Computed values

According to DFT-PBE, rhombohedral KNbO3 (space group R3m) has an ε(0) of 27.6. When KNbO3 (Amm2) is measured, the static permittivity is 700 (293 K, approximate value). According to DFT-PBEsol, ZnTe (space group P63mc) (remark: doubtful) has an ε(0) of 11.3. As measured, ZnTe (cubic, F-43m) has a static permittivity of 10.4 (300 K). At the DFT-PBEsol level, CuAlCl4 (space group P-42c) ([001]–[110] shear strain: +4.5%) shows an ε(0) of 4.6. According to PBEsol+D3(BJ), anatase TiO2 (space group I41/amd) has an ε(0) of 47.3. In the lab, it shows a static permittivity of 31 (anatase). According to DFT-PBE, CaHCl (space group P63/mmc) has an ε(0) of 13.9. According to DFT-PBE, Mg4SnSiO8 (space group F-43m) (+3% biaxial strain in (001), no Poisson relaxation) has an ε(0) of 12.4. At the DFT-PBEsol level, α-LiIO3 (under uniaxial strain of +3% in the [0001] direction, other dimensions fixed) shows an ε(0) of 8.6. As measured, unstrained LiIO3 (P63) has a static permittivity of 6.6 (for longitudinal-wave transducer element). According to DFT (LDA), Ba2ZrTiO6 (space group Fm-3m) has an ε(0) of 76.5. According to DFT (r2SCAN), K2TaSbO6 (space group Fm-3m) has an ε(0) of 19.0. At the DFT-PBE level, ordered In0.25Ga0.75N (space group Pm) (remark: doubtful) shows an ε(0) of 13.0. At the DFT-PBEsol level, Ba2ScTaO6 (space group Pmm2) ((010)-plane biaxial strain: -2%) (remark: doubtful) shows an ε(0) of 60.6. According to DFT-PBE, GaAl2PAs2 (space group P3m1) (remark: doubtful) has an ε(0) of 12.4. According to DFT-PBEsol, rutile GeO2 (space group P42/mnm) (-0.5% biaxial strain in the (001) plane) has an ε(0) of 13.6. In experiments on unstrained GeO2 (P42/mnm), the static permittivity is 14.5 (single crystal, in the basal plane, infrared reflectance). At the DFT-PBE level, ordered K0.5Na0.5Cl (space group P-3m1) ((0001)-plane biaxial strain: -0.75%) shows an ε(0) of 6.1. According to DFT-PBEsol, tetragonal rutile SnO2 (remark: doubtful) has an ε(0) of 12.3. As measured, it has a static permittivity of 14 (cassiterite, natural mineral, dielectric-liquid separation method). At the PBE+D3(BJ) level, Sn3MgO4 (space group Amm2) (+1.6% biaxial strain in (001), no Poisson relaxation) shows an ε(0) of 15.9.